DFT results

## double perovskite Ba2YSbO6 (Fm-3m), ion: Cu, by: interstitial, directions: 1
a search for hops corrected in HSE06 (with a learned potential, which alone relaxed some or all structures) results
HSE06 migration barrier of interstitial Cu along the lowest-energy path: 1.337 eV

## Ag2HgSnSe4 (I-4, #82), NSP calculation
r²SCAN+rVV10 results
V/N: 27.8 A^3/atom
observed: Ag2HgSnSe4 (Pmn21): volume 27.13 Å³/atom (diffraction)

## Pd9Si2 (Pnma, #62)
DFT (r2SCAN) results
shear modulus: 40 GPa
E: 112 GPa

## L12 PdCu3 (Pm-3m)
DFT (r2SCAN) results
shear modulus: 53 GPa
E: 145 GPa

## Sc3Co2Si3 (Cmcm), (010) surface
DFT (r2SCAN) results
remark: on (010), C next to Sc, H to Co and Sc
r2SCAN CH4* dissociation barrier: 1.06 eV
r2SCAN activation energy for CH4 dissociation from the gas phase: 0.848 eV
r²SCAN co-adsorption energy of adjacent CH4 fragments: 0.46 eV
r²SCAN transition state energy for dissociative chemisorption of CH4: 0.85 eV

## CePt2In6Sn(001) slab (I4/mmm, #139)
RPBE results
CO adsorption energy (RPBE): -0.88 eV
COOH adsorption energy (RPBE): -0.94 eV
RPBE adsorption energy difference (CO minus COOH): 0.07 eV

## Sr2GdOsO6 (C2/m, #12)
DFT (r2SCAN) results
shear modulus: 56 GPa
E: 149 GPa

## ordered CdSe0.2S0.8 (I-4m2, #119)
r²SCAN+rVV10 results
compression modulus: 61 GPa

## ordered CdGeAs0.5P1.5 (C2, #5)
r²SCAN+rVV10 results
magnetic moment: 0.00 μB/atom

## TbNi2In (Pmma, #51)
DFT (r2SCAN) results
formation enthalpy: -0.49 eV atom⁻¹

## NaScP2S6 (P-31c, #163)
a calculation of effective masses (r²SCAN on HSE06's structure, without spin-orbit coupling) results
conduction-band density of states effective mass: 9.84 m₀
hole DOS mass: 6.71 m₀
direction-averaged hole mass: 2.14 m₀
smallest splitting between the lowest and next conduction bands near the conduction band minimum: 0.00 eV
effective electron mass mn* in the direction of lowest mass: 2.53 m₀
electron effective mass in the heaviest direction: 29.13 m₀

## Ca3Pd2Bi3 (Cmcm, #63)
r²SCAN+rVV10 results
V/N: 25.9 A^3/atom

## K2MgSiO4 (Pca21)
a calculation of effective masses (r²SCAN on HSE06's structure, without spin-orbit coupling) results
energy of the lowest opposite-spin conduction state above the conduction band minimum: 0.00 eV
energy of the next band above the CBM at the same k-point, relative to the CBM: 1.10 eV
minimum VB1–VB2 splitting over states near the VBM: 0.00 eV
lowest hole effective mass in any crystal direction: 8.38 m₀
highest hole effective mass in any crystal direction: 31.59 m₀
energy separation between the VBM and the opposite-spin valence band edge: 0.00 eV

## La5Ge4 (Pnma), (010) surface
r²SCAN+rVV10 results
electron work function: 4.03 eV

## Al15C8SbS8 (C2)
r²SCANh results
theoretical band gap in the presence of spin-orbit coupling: 0.46 eV
D_calc: 2.94 g/cc
E_hull (compound itself excluded from the hull): 134 meV per atom

## NbAu2 (P6/mmm), (10-11) surface
DFT (r2SCAN) results
electron work function: 4.71 eV

## Bi4O3(BO3)2 (P21/c, #14)
DFT (r2SCAN) results
compression modulus: 75 GPa

## NiGe(BO3)2(10-14) slab (R-3, #148)
band alignment (HSE06, as a correction to r²SCAN+U) results
HSE06 conduction band offset relative to GaAs: 0.57 eV
hole barrier height Φh from GaAs (HSE06): 3.80 eV
limiting band-offset barrier for carriers from GaAs at the most stable face (HSE06): 0.57 eV

## Mn7Sb10O18I8 (P-1, #2)
r²SCAN+U+rVV10 results
area-normalized exfoliation energy: 16.8 meV/Å^2

## Co2MnAl (Fm-3m), neutral Co vacancy
DFT (r2SCAN) results
change in net spin moment caused by a single vacancy: 1.95 μB

## MnZr15O32 (P1, #1)
hybrid DFT (HSE06) results
theoretical energy gap: 2.87 eV

## smithite (AgAsS2) (C2/c)
r²SCAN+rVV10 results
compression modulus: 39 GPa

## Tb3Pt4Ga4 (Immm), neutral Tb vacancy
DFT (r2SCAN) results
remark: 4f moments left out
change in net spin moment caused by a single vacancy: 0.00 μB

## Sr2Cu6P5 (I4/mmm, #139)
DFT (r2SCAN) results
D_calc: 5.75 g/cc
E_hull (compound itself excluded from the hull): 13 meV per atom
cohesive energy (E_coh): 3.91 eV atom⁻¹
total DOS at the Fermi energy: 0.19 per eV per atom